Computed values

[PBEsol] monoclinic Na2CrF4 (space group P2_1/c), (010) slab, 4.7 Å thick layer: maximum spin magnetic moment on a single atom = 3.109 μB
[r²SCAN] cubic ordered Hf0.5Ti0.5F3 (space group Fm-3m): maximum spin magnetic moment on a single atom = 1.434 μB
[PBEsol] CaHCl2 (space group P-1), Te substituting for Cl (site 1 of 2), 1 in 20 (remark: doubtful: two programs disagree under PBEsol): maximum spin magnetic moment on a single atom = 0.639 μB
[HSE06] Hf2ZrCr2N5 (space group R-3m): maximum spin magnetic moment on a single atom = 2.655 μB
[r2SCAN+rVV10] monoclinic NiSiO3 (space group C2/c), (001) slab, 7.3 Å thick layer: maximum spin magnetic moment on a single atom = 1.690 μB
[PBEsol] monoclinic K2IrO4 (space group C2/m) (remark: doubtful: differences from other cells or methods may come from unequal k-meshes, smearings or other settings): maximum spin magnetic moment on a single atom = 0.365 μB
[LDA] orthorhombic AgMnZrS4 (space group Imma) (remark: not the ground state): maximum spin magnetic moment on a single atom = 3.741 μB
[LDA] orthorhombic HfMoZr6O16 (space group I222): maximum spin magnetic moment on a single atom = 1.472 μB
[HISS] NpS (space group Fm-3m), (110) surface, 9.6 Å film: maximum spin magnetic moment on a single atom = 3.660 μB
[rMS-RPBEl] triclinic CuTa2O6 (space group P-1), (001) slab, 11.9 Å thick layer (remark: not the ground state): maximum spin magnetic moment on a single atom = 0.679 μB
[r2SCAN+rVV10] tetragonal Mg23MnB8N24 (space group I4mm): maximum spin magnetic moment on a single atom = 3.922 μB
[HSE06] KFeAgF6 (space group C2), (100) surface, 8.8 Å film: maximum spin magnetic moment on a single atom = 4.194 μB
[r²SCAN] monoclinic MgMnF4 (space group C2/c): maximum spin magnetic moment on a single atom = 4.443 μB
[HISS] tetragonal Ba2Fe2OS2F2 (space group I4/mmm): maximum spin magnetic moment on a single atom = 3.540 μB
[HISS] rhombohedral RuTlF6 (space group R-3m), (11-20) slab, 3.9 Å thick layer: maximum spin magnetic moment on a single atom = 1.980 μB
[r2SCAN+D3(BJ)] trigonal K2IrF6 (space group P-3m1): maximum spin magnetic moment on a single atom = 0.603 μB
[r2SCAN+rVV10] rhombohedral Zn2CrAl3O8 (space group R-3m): maximum spin magnetic moment on a single atom = 2.571 μB
[GAM] delafossite YCuO2 (space group R-3m), Rh substituting for Cu, 14.3% Rh (remark: doubtful: differences from other cells or methods may come from unequal k-meshes, smearings or other settings): maximum spin magnetic moment on a single atom = 1.613 μB
[LDA] rhombohedral LaFeAl2O6 (space group R3) (remark: not the ground state): maximum spin magnetic moment on a single atom = 4.099 μB
[HSE06] hematite (Fe2O3), (11-20) slab, 9.4 Å thick layer: maximum spin magnetic moment on a single atom = 4.118 μB
[HSE06] orthorhombic LuCoH3 (space group Cmcm), (100) slab, 3.5 Å thick layer: maximum spin magnetic moment on a single atom = 1.102 μB
[r2SCAN+rVV10] calcite-type FeBO3 (space group R-3c): maximum spin magnetic moment on a single atom = 3.921 μB; vs expt.: ordered moment 4.7 μB (for Fe, 77 K)
[r²SCAN] MoO2, (111) thin film, thickness ≈ 8 Å, S substituted for the outermost O (remark: doubtful: the cell isn't fully relaxed): maximum spin magnetic moment on a single atom = 1.817 μB
[HSE06] NdSF (space group P4/nmm), (001) surface, 6.8 Å film: maximum spin magnetic moment on a single atom = 2.841 μB
[HISS] tetragonal UPS (space group P4/nmm), (100) slab, 9.3 Å thick layer: maximum spin magnetic moment on a single atom = 2.427 μB
[revPBE0] triclinic HFeO2 (space group P1), Zn substituting for Fe (Zn_Fe) (site 2 of 2), substitution level 1/16: maximum spin magnetic moment on a single atom = 4.202 μB
[MGGAC] rhombohedral AgCrTe2 (space group R-3m): maximum spin magnetic moment on a single atom = 3.258 μB
[HSE06] monoclinic CaVAs2O8 (space group C2/m), (100) slab, 8.0 Å thick layer: maximum spin magnetic moment on a single atom = 0.317 μB
[HISS] NbOI3 (space group C2), Mo substituting for Nb, 1 in 6 (remark: doubtful: the result may have an error that comes from the set-up or the analysis): maximum spin magnetic moment on a single atom = 0.529 μB
[HISS] tetragonal MnRhAsO (space group P4/nmm): maximum spin magnetic moment on a single atom = 4.133 μB
[PBEsol+SOC] trigonal CoSb2O6 (space group P-31m) (remark: not the ground state): maximum spin magnetic moment on a single atom = 2.623 μB, largest single-atom μ_orb (magnitude) = 0.168 μB; vs expt.: CoSb2O6 (P42/mnm): ordered moment 3.3 μB (for Co, give or take 0.2, extrapolated to 0 K, by neutron diffraction)
[HSE06] cubic Cs2CrF6 (space group Fm-3m): maximum spin magnetic moment on a single atom = 1.982 μB